DFT results

| Formula | Space group | Case | Theory | Remark | Result | expt. |
|---|---|---|---|---|---|---|
| NaCl-type AsZr | - | - | r2SCAN+rVV10 | - | V/N 20.2 Å³ per atom | AsZr (P63/mmc): volume = 20.16 Å³/atom (diffraction) |
| CuHfLiSe$_{3}$ | Cmc2$_{1}$, #36 | - | r2SCAN | - | V/N 21.4 Å³ per atom | - |
| La$_{2}$MgO$_{6}$Zr | P2$_{1}$/c, #14 | - | PBEsol | without LO-TO splitting | highest Γ-point phonon frequency 739 cm^-1 | - |
| Ni3Zn5 | Cmmm | - | r2SCAN | - | electron-phonon resistivity at 300 K 9.5 μΩ·cm | - |
| ScAlN2 | R3m | - | r2SCAN+rVV10 | - | calculated minimum direct energy gap 3.56 eV | - |
| F$_{8}$HfLi$_{2}$Sr | I$\bar{4}$, #82 | - | r2SCAN | - | theoretical density 4.94 g/cm³; ΔE vs. competing phases 5 meV per atom; atomisation energy per atom 5.38 eV per atom | - |
| BiIS | P4/nmm, #129 | - | r2SCAN+rVV10 | or more | highest hole effective mass in any crystal direction 50 m_0 | - |
| CaBi2 | Cmcm | - | r2SCAN+rVV10 | - | flat-surface solar absorptance 35 %; plasmonic quality factor −ε$_{1}$/ε$_{2}$ at 633 nm 0.29; reflectance R at λ = 633 nm 61 %; luminous transmittance in daylight (10 nm film) 26 %; reflectance difference between polarizations at 633 nm 13 points | - |
| Al$_{2}$Zn | Pnma, #62 | compare: mixture | PBE against the same mixture | - | PBE energy relative to the mixture of competing phases 30 meV per atom | - |
| Ru$_{3}$Si$_{2}$Y | P6/mmm, #191 | - | r2SCAN | - | theoretical density 7.76 g/cm³; ΔE vs. competing phases 112 meV per atom; D(E$_{F}$) 0.61 per eV per atom | - |
| N$_{5}$Na | Amm2, #38 | - | a learned potential | - | energy difference E$_{alt}$ − E$_{crystal}$ for the most stable alternative structure found by a search (both relaxed solely with a machine-learning potential) -222 meV per atom | - |
| ZnNiTe | F-43m | - | r2SCAN+rVV10 | - | flat-surface solar absorptance 53 %; plasmonic quality factor −ε$_{1}$/ε$_{2}$ at 633 nm 0.00; reflectance R at λ = 633 nm 45 %; luminous transmittance in daylight (10 nm film) 23 %; reflectance difference between polarizations at 633 nm 0 points | - |
| SrZnSi | P63/mmc | - | r2SCAN | - | ΔE$_{f}$ -0.52 eV per atom | - |
| CsVTeO6 | Ima2 | - | r2SCAN | - | calculated energy gap 2.27 eV | - |
| Si$_{3}$Te$_{2}$Th$_{4}$ | P$\bar{3}$m1, #164 | - | PBEsol | - | bulk elastic modulus 89 GPa | - |
| AlInS$_{3}$ | Cc, #9 | - | r2SCAN | - | electronic dielectric permittivity ε$_{el}$ (r2SCAN meta-GGA) 5.24 | - |
| CuKSe | P6$_{3}$/mmc, #194 | - | r2SCAN | - | static k value 9.5 | - |
| InTi4N3 | P63/mmc | - | r2SCAN | - | V/N 11.8 Å³ per atom | - |
| CsF$_{6}$I | R$\bar{3}$, #148 | - | r2SCAN+rVV10 | - | ΔE$_{f}$ -2.09 eV per atom | - |
| H$_{4}$Na$_{2}$Pd | I4/mmm, #139 | - | r2SCAN | - | magnetic moment per atom 0.00 μB/atom | - |
| OSn | Pmc2$_{1}$, #26 | gap: HSE06, wavelength: 589, thickness: 500 | r2SCAN with independent particles and HSE06's gap, at long wavelengths | - | independent-particle refractive index in the long-wavelength limit 2.58; Δn(ω→0) in the IPA 0.214 | OSn (P4/nmm): refractive index = 2.78 (at 589 nm) |
| hexagonal BaSe$_{3}$Ti | - | - | r2SCAN | - | smallest unscreened plasma frequency for any polarisation direction 0.92 eV; maximum plasma frequency over all directions 1.58 eV; rms Fermi velocity 2.77 10⁵ m/s; ρλ product 107.3 10⁻¹⁶ Ω m²; minimum ρλ over the transport axes 62.5 10⁻¹⁶ Ω m²; highest ρλ among the transport axes 167.1 10⁻¹⁶ Ω m² | - |
| ordered Ba$_{0.5}$Sr$_{0.5}$ | Pm$\bar{3}$m, #221 | - | r2SCAN | - | V/N 60.6 Å³ per atom | - |
| Ga$_{2}$PbS$_{6}$Si | P1, #1 | - | HSE06 | - | calculated minimum direct energy gap 3.74 eV | - |
| Bi$_{2}$PbPo$_{4}$ | R$\bar{3}$m, #166 | - | r2SCAN+rVV10 | - | magnetic moment per atom 0.00 μB/atom | - |
| C$_{4}$KN$_{3}$ | R$\bar{3}$c, #167 | - | r2SCAN | - | high-frequency dielectric constant ε$_{∞}$ 2.50; lowest zone-center optical phonon frequency 48 cm^-1; highest phonon frequency at Γ with the non-analytical term correction 2282 cm^-1 | - |
| AuIr$_{2}$S$_{4}$ | P2/m, #10 | - | r2SCAN | - | optical transmission window width above the lowest-energy plasmon 0.00 eV; spectral bandwidth of optical hyperbolicity 0.16 eV; chroma C* 6; L* colour parameter 61; CIE a* -2; color coordinate b* -5 | - |
| GeO$_{4}$Sr$_{2}$ | Fddd, #70 | - | r2SCAN | - | theoretical density 4.62 g/cm³; ΔE vs. competing phases 22 meV per atom; atomisation energy per atom 5.41 eV per atom | - |
| BeN$_{2}$Si | Pmc2$_{1}$, #26 | - | HSE06 | - | calculated minimum direct energy gap 6.98 eV | - |
| ThReN3 | R-3c | - | r2SCAN+rVV10 | - | spectral bandwidth of optical hyperbolicity 0.00 eV; chroma C* 12; L* colour parameter 61; CIE a* -7; color coordinate b* -10; minimum plasma frequency over polarization directions 4.02 eV | - |
| CaPPt | P6$_{3}$/mmc, #194 | - | r2SCAN+rVV10 | - | spectral bandwidth of optical hyperbolicity 0.90 eV; chroma C* 15; L* colour parameter 81; CIE a* -2; color coordinate b* 15; minimum plasma frequency over polarization directions 1.92 eV | - |
| BInSnTi | P$\bar{3}$m1, #164 | - | r2SCAN | - | ΔE$_{f}$ -0.42 eV per atom | - |